Calculated properties

Task: estimate the MS0 result for ordered CsTa0.5Nb0.5O3 (space group Imm2, #44).
Answer: theoretical energy band gap 4.40 eV

Task: estimate the HSE06 result for CdTi2Mo intermetallic (space group P4/mmm, #123) (constrained to the MgTi2Mo lattice).
Answer: theoretical energy band gap 0.00 eV

Task: estimate the LDA+SOC result for the sodium iridium sulfide NaIrS2 (space group R-3m, #166).
Answer: theoretical energy band gap 0.89 eV

Q: What does HSEsol give for B2CS (space group I-42d, #122)?
A: The theoretical energy band gap is 2.13 eV.

Task: estimate the HSE12s+SOC result for the zirconium nitride Zr2N (space group I41/amd, #141).
Answer: theoretical energy band gap 0.00 eV

Q: What does PBEsol+DMFT give for Hf2CrN (space group R-3m)?
A: The theoretical energy band gap is 0.00 eV.

Task: estimate the DSH result for CaC2-type BaO2.
Answer: theoretical energy band gap 5.65 eV

Q: What does HSE06 give for ZrPd2Hg intermetallic (space group Fmmm, #69)?
A: The theoretical energy band gap is 0.00 eV.

Task: estimate the PBEsol+DMFT result for MgTaRuIr intermetallic (space group F-43m, #216).
Answer: theoretical energy band gap 0.00 eV

Q: What does LDA give for the barium zirconium fluoride BaZrF6 (space group Cmme, #67)?
A: The theoretical energy band gap is 6.60 eV.

Task: estimate the HISS result for ScPdCuGe2 (space group I-4m2).
Answer: theoretical energy band gap 0.00 eV

Task: estimate the r²SCAN result for the magnesium tungsten aluminum carbide MgW4AlC2 (space group P-6m2, #187).
Answer: theoretical energy band gap 0.00 eV

Q: What does HSE06 give for the iron silver oxide Fe3Ag3O4 (space group R-3m, #166) (constrained to the Ag3Au3O4 lattice)?
A: The theoretical energy band gap is 0.00 eV.

Task: estimate the TASK result for the zinc cadmium selenide ZnCd2Se3 (space group P3m1, #156) (under uniaxial strain of -2% in the [0001] direction).
Answer: theoretical energy band gap 2.07 eV
Measurements on unstrained ZnCd2Se3 (alloy, P63mc) find a band gap of 1.99 eV (295 K, photoluminescence).

Task: estimate the HSE06 result for the cesium sodium zinc oxide CsNaZnO2 (space group C2/c, #15).
Answer: theoretical energy band gap 3.79 eV

Q: What does vdW-DF-cx give for rhombohedral perovskite LaAlO3 (-3% isotropic strain within the (0001) plane)?
A: The theoretical energy band gap is 3.52 eV.
Experimentally, unstrained LaAlO3 (R-3c) has a band gap of 5.6 eV (single crystal, optical measurement).